Calculated properties

Formula  Space group  Case  Method  Remark  Theoretical band gap [eV]  observed
titanium disulphide  -  two-dimensional structure  DFT-PBE  doubtful: the gap is so narrow that the bands may be crossed or inverted  0.0  -
ZrSn3Se5Te3  P3m1  -  HSE03  -  0.0  -
cubic BaTiO3  Pm-3m  -  B3LYP  -  3.4  band gap 3.41 eV (thermal gap from high-temperature equilibrium conductivity (above 600 C), conductivity minimum vs PO2)
BN  Fmm2  +1.2% biaxial strain in the (010) plane  GW (G₀W₀@PBE)  -  4.8  unstrained BN (hexagonal, P63/mmc): band gap 6.4 eV (approximate)
Ga₆P₄SbAs  Pm, no. 6  (001) in-plane biaxial strain of -2.4%  DFT-PBEsol  -  0.3  -
LiPdAl₂  Fm3̄m, no. 225  P = 5 GPa  rev-vdW-DF2  -  0.0  -
KLaMg2O4  P4/mmm  -1.5% biaxial strain in the (001) plane  DFT-PBE  -  1.0  -
LaNbO4  P2/c  on the lattice of YNbO4  DFT-PBEsol  -  3.5  unstrained LaNbO4 (monoclinic fergusonite, C2/c): band gap 4.35 eV (powder, UV-vis diffuse reflectance)
ScBa₂TaO₆  P4/mmm, no. 123  67% unlike-species pairs, P4/mmm ordering  hybrid DFT (HSE06)  -  4.4  ScBa2TaO6 (Fm-3m): band gap 4.66 eV (powder, diffuse reflectance)
lanthanum lutetium oxide  P3m1, no. 156  (0001) in-plane biaxial strain of -1.2%  HSE06@PBE  -  6.1  unstrained LaLuO3 (perovskite, Pnma): optical gap 5.6 eV
indium monophosphide  -  +1% (001) biaxial strain, out-of-plane dimension fixed  GW (G₀W₀@PBE)  -  0.7  unstrained InP (sphalerite, F-43m): band gap 1.35 eV (at Γ)
Pb₂TiSnO₆  Pmm2, no. 25  -  PBE0  -  4.1  -